First-principles data

| compound | symmetry | method | result | experimental value |
|---|---|---|---|---|
| La2O2Te | I4/mmm | r2SCAN+rVV10 | lattice parameter a 4.116 Å; unit-cell parameter c 13.059 Å | a = 4.12, c = 13.1 Å (tetragonal) |
| Ba2V2Te2O11 | P2_1/m | BEEF-vdW | lattice parameter a 7.717 Å; unit cell dimension b 7.819 Å; unit-cell parameter c 9.821 Å; β angle 94.02 ° | - |
| CuNb3O8 | P21/c | DFT (PBE) | lattice parameter a 7.626 Å; unit cell dimension b 5.074 Å; unit-cell parameter c 15.478 Å; β angle 107.04 ° | a = 7.536 Å (powder X-ray diffraction, on the paper's own axes) |
| K2PdSe10 | Pbam | MS2 | lattice parameter a 8.447 Å; unit cell dimension b 16.643 Å; unit-cell parameter c 11.142 Å | - |
| Li2EuGeS4 | I-42m | rev-vdW-DF2 | lattice parameter a 6.524 Å; unit-cell parameter c 7.589 Å | a = 6.545, c = 7.696 Å (tetragonal, 173 K) |
| TbMnO3 | Pnma | BEEF-vdW | lattice parameter a 5.976 Å; unit cell dimension b 7.409 Å; unit-cell parameter c 5.333 Å | a = 5.856, b = 7.401, c = 5.302 Å (diffraction, on the paper's own axes) |
| LiSrAl3N4 | P-1 | RPBE | lattice parameter a 5.928 Å; unit cell dimension b 7.592 Å; unit-cell parameter c 10.068 Å; unit-cell parameter α 83.69 °; β angle 76.84 °; γ 79.61 ° | - |
| anglesite (PbSO4) | Pnma | r2SCAN meta-GGA | lattice parameter a 8.455 Å; unit cell dimension b 5.417 Å; unit-cell parameter c 6.983 Å | a = 8.48 Å (synchrotron powder XRD, on the paper's own axes) |
| bcc lithium | - | HSE06 hybrid DFT | lattice parameter a 3.458 Å | a = 3.5 Å (bcc, 298 K) |
| FeOCl | Pmmn | DFT (PBEsol) | lattice parameter a 3.324 Å; unit cell dimension b 3.640 Å; unit-cell parameter c 8.160 Å | a = 3.302, b = 3.78, c = 7.917 Å (diffraction, on the paper's own axes) |
| USi2 | I41/amd | DFT-LDA | lattice parameter a 3.837 Å; unit-cell parameter c 13.936 Å | a = 3.98 Å (X-ray diffraction) |
| beta-strontium cyanamide | - | r2SCAN0 | lattice parameter a 3.967 Å; unit-cell parameter c 15.034 Å | a = 3.973, c = 15.028 Å (293 K, diffraction) |
| thorium dioxide (ThO2) | Fm-3m | r2SCANh | lattice parameter a 5.593 Å | a = 5.59 Å (cubic) |
| NbSbO4 | Pna2_1 | r2SCAN+D4 | lattice parameter a 5.545 Å; unit cell dimension b 4.900 Å; unit-cell parameter c 11.876 Å | a = 5.557, b = 4.932, c = 11.795 Å (diffraction, on the paper's own axes) |
| lanthanum zirconate (La2Zr2O7) | Fd-3m | r2SCAN meta-GGA | lattice parameter a 10.813 Å | a = 10.793 Å (298 K) |
| rocksalt ytterbium arsenide | - | PBE+D3 | lattice parameter a 5.713 Å | a = 5.698 Å (NaCl type) |
| dioptase (CuSiO3·H2O) | - | BEEF-vdW | lattice parameter a 14.822 Å; unit-cell parameter c 7.913 Å | a = 14.61, c = 7.8 Å (dioptase (phenacite type), 298 K, X-ray diffraction) |
| C15 HfMo2 | - | BEEF-vdW | lattice parameter a 7.576 Å | a = 7.545 Å (diffraction) |
| CsBa2SnS4Cl | P2_1/c | DFT-LDA | lattice parameter a 9.818 Å; unit cell dimension b 8.661 Å; unit-cell parameter c 12.196 Å; β angle 90.75 ° | - |
| scandium fluoride (ScF3) | Pm-3m | r2SCAN+D4 | lattice parameter a 4.025 Å | a = 4.011 Å (cubic ReO3-type, synchrotron X-ray powder diffraction) |
| Cr3Ir intermetallic | Pm-3n | vdW-DF2 | lattice parameter a 4.780 Å | a = 4.685 Å (A15) |
| rhombohedral perovskite cesium germanium chloride | - | DFT (PBEsol) | lattice parameter a 7.546 Å; unit-cell parameter c 9.260 Å | - |
| Na2In2SiS6 | Cc | BEEF-vdW | lattice parameter a 12.230 Å; unit cell dimension b 7.920 Å; unit-cell parameter c 12.510 Å; β angle 108.25 ° | - |
| rocksalt europium monoxide | - | DFT (PBEsol) | lattice parameter a 4.967 Å | a = 5.15 Å (NaCl type) |